Calculated properties

At the DFT-r2SCAN level, tetragonal Ti₂Nb₃Co₄CuGe₄Si [I4̄m2] shows a total magnetic moment per atom of 0.00 μB per atom.
According to DFT-r2SCAN, orthorhombic TaReB [Pmma] has a ρ of 16.78 g/cm3, a decomposition energy ΔEd (compound minus competing phases) of 11 meV atom⁻¹, a cohesive energy of the solid of 7.86 eV per atom and a DOS at the Fermi level of 0.36 per eV per atom.
At the Meep, on r2SCAN level, orthorhombic MnB₄ [Pnnm] shows a wire-grid PER at 365 nm of 38.9 dB and a wire-grid polarizer transmittance at 365 nm of 62 %.
According to r2SCAN+rVV10, monoclinic YC [C2/m] has a compression modulus of 68 GPa.
At the r2SCAN+U+rVV10 level, trigonal Ni₂MnCl₆ [P3̄m1] shows a theoretical band gap Eg of 2.52 eV.
According to DFT-PBEsol, rhombohedral Sn₂AsTe [R3̄m] has a formation energy from the elements of -0.15 eV per atom.
At the DFT-r2SCAN level, the (0001) face of trigonal Li₅Ag₄Sb₃ [P3m1] shows a surface energy per unit area of 0.45 J/m².
At the DFT-r2SCAN level, orthorhombic LiBeTaO₄ [Pnma] (temperature: 300) shows a lattice thermal conductivity along the most conductive direction at 300 K (BTE, r2SCAN) of 8.79 W/m-K, an average LTC at 300 K excluding isotope scattering, from r2SCAN Boltzmann transport calculations of 6.54 W/m-K, a four-phonon scattering rate of heat-carrying phonons normalized to their total rate at 300 K (Boltzmann equation, r2SCAN functional) of 7.2 %, a phonon mean-free-path at a normalised accumulated thermal conductivity of 0.5 at 300 K (Peierls–Boltzmann equation, r²SCAN) of 20.9 nm, a lattice contribution to the thermal conductivity along a at 300 K (Boltzmann transport, r2SCAN functional) of 4.03 W/m-K and a lattice thermal cond. κ_latt ∥ b (T = 300 K, r2SCAN, Boltzmann eq.) of 8.79 W/m-K.
At the r2SCAN+DMFT at 600 K with a fixed double counting, paramagnetic, from the conductivity under 0.5 eV level, tetragonal Fe₄CoGa [P4/mmm] shows a DMFT plasma frequency from the optical conductivity below 0.5 eV of 4.39 eV.
At the r2SCAN+U level, the (0001) surface of LiFe2Rh3O8 [R-3m] shows a surface energy per unit area of 0.99 J/m².
According to DFT-r2SCAN, cubic Mo₆O₃Br₈ [Pm3̄m] has an average volume per atom of 26.4 Å^3/atom.
According to DFT-r2SCAN, triclinic Ga₂Al₃SI₉ [P1] has a total magnetic moment per atom of 0.00 μB per atom.
At the DFT-r2SCAN level, BaFe2Se3 [Pmc21] shows a largest local moment of 3.20 μ_B, a saturation magnetisation μ_0M_s of 0.00 T and an energetic preference for ferromagnetism over the lowest-lying alternative ordering of -174 meV per magnetic atom. As measured, BaFe2Se3 (orthorhombic Pnma) has an ordered moment of 2.8 μB (powder, for Fe, neutron scattering).
According to DFT-r2SCAN, Pt2B [P42/mnm] has an average volume per atom of 13.4 Å^3/atom.
According to r2SCAN+rVV10, the (100) surface of C6Cl6 [P21/c] has a surface energy per unit area of 0.13 J/m².
According to DFT-r2SCAN, orthorhombic ZnIn(AsO₄)F₂ [Pna2₁] has a compression modulus of 88 GPa.